{"formula": "pyrochlore-type lanthanum zirconium oxide", "xc": "vdW-DF-cx", "computed smallest direct gap [eV]": 3.915}
{"formula": "monoclinic C2H4N2O2", "sg": "P21/c", "xc": "HSE06+D3(BJ)", "computed smallest direct gap [eV]": 4.847, "hole mass (harmonic mean over directions) [m_e]": 2.516}
{"formula": "tetragonal magnesium orthogermanate (Mg2GeO4)", "sg": "I-42d", "xc": "r2SCANh", "computed smallest direct gap [eV]": 4.901, "expt.": "Mg2GeO4 (spinel, Fd-3m): optical gap = 5.1 eV (film, spectroscopic ellipsometry)"}
{"formula": "HfGeO4", "sg": "I-4m2", "case": "on the lattice of TiGeO4", "xc": "GW (G0W0 from PBE)", "computed smallest direct gap [eV]": 6.720}
{"formula": "orthorhombic Si3GeC2", "sg": "Cmc21", "case": "+0.5% [100] uniaxial strain", "xc": "HSEsol", "computed smallest direct gap [eV]": 2.125}
{"formula": "orthorhombic MgCdZnHgS4", "sg": "Pmm2", "case": "constrained to the MgCdZnHgSe4 lattice", "xc": "DD-RSH-CAM", "computed smallest direct gap [eV]": 2.079}
{"formula": "beta-plumbous oxide", "case": "-0.8% [001] uniaxial strain", "xc": "GLLB-SC", "computed smallest direct gap [eV]": 4.321, "expt.": "unstrained PbO (P4/nmm): smallest direct gap = 2.84 eV (300 K, optical absorption)"}
{"formula": "orthorhombic C2H2N2Se", "sg": "Pnma", "xc": "r2SCAN-L", "computed smallest direct gap [eV]": 1.812}
{"formula": "Li7TaO6", "sg": "R3", "case": "+3% shear strain between [11-20] and [1-100]", "xc": "DD-r2SCANH", "computed smallest direct gap [eV]": 7.799}
{"formula": "SnWO5", "sg": "C2", "case": "+1% uniaxial strain along [010]", "xc": "PBEsol", "computed smallest direct gap [eV]": 2.456}
{"formula": "Zn2Sc3AlO8", "sg": "R-3m", "xc": "HSE06", "computed smallest direct gap [eV]": 5.028}
{"formula": "triclinic C16H16N2O4", "sg": "P-1", "xc": "r2SCAN+D3(BJ)", "computed smallest direct gap [eV]": 3.540}